Within PBEsol, monoclinic SnSi₄ (Cm, #8) is found to have a shortest bond length from Sn to its first coordination sphere of 2.514 Å and a maximum distance from Sn to its first-shell neighbors of 2.591 Å.
monoclinic ZrRu₃Si₂Ge₂ (Pm, #6) was studied in r2SCAN, where its D_calc equals 7.795 g/cm3, its mean nearest-neighbor separation equals 2.463 Å, its a-axis lattice constant equals 5.636 Å, its b-axis lattice constant equals 3.887 Å, its c equals 5.796 Å and its interaxial angle β in the conventional cell equals 91.30 °.
Within PBE+D3(BJ), monoclinic AuAgSn₃ (C2, #5) (remark: doubtful: it includes the strain energy of another functional's geometry) is found to have a formation enthalpy of -0.04 eV/atom.
Within SevenNet-l3i5 (machine-learned potential), TlScSSe (R3m) is found to have a formation enthalpy of -1.32 eV/atom.
In the lab, Co (Fm-3m) shows a bulk modulus of 182 GPa (300 K). Within MACE-MPA-0 (machine-learned potential), Co (Fm-3m) is found to have a bulk modulus of 206 GPa.
Within PBE+U, rhombohedral Ba₃LuCrO₆ (R-3c, #167) is found to have a total magnetic moment per atom of 0.00 Bohr magnetons per atom.
Within PBE, rhombohedral SnCSi₆ (R3m, #160) is found to have a mean atomic volume of 19.1 Å³/atom.
rhombohedral La₂FeAlO₆ (R-3, #148) (biaxial ε_∥ = +0.8%, (0001) plane) was studied in PET-OMat-S (machine-learned potential), where its mean atomic volume equals 11.8 Å³/atom.
Within PBE, orthorhombic V₂NbTa₂C₅ (Immm, #71) (uniaxial [010] strain of -1.2%) is found to have an a-axis lattice constant of 3.100 Å, a b-axis lattice constant of 4.330 Å, a c of 15.47 Å, a D_calc of 9.860 g/cm3, a mean nearest-neighbor separation of 2.163 Å and a shortest bond length from V to its first coordination sphere of 2.157 Å.
An isolated sheet of ZnSnO₂ was studied in PBE (remark: doubtful), where its conduction band minimum below the vacuum level equals 2.15 eV.
Within PET-MAD-S 1.6 (machine-learned potential), tetragonal VZn₂Al (P4/mmm, #123) (-3% equibiaxial strain in (100), other strain components zero) (remark: without LO-TO splitting) is found to have a highest phonon wavenumber at q = 0 (without LO–TO splitting) of 384 cm-1.
Within PBE, an isolated sheet of GeBiSbTe₄ (in-plane uniaxial ε = +4%, ⊥ shortest lattice translation) is found to have an ionization energy of 5.04 eV.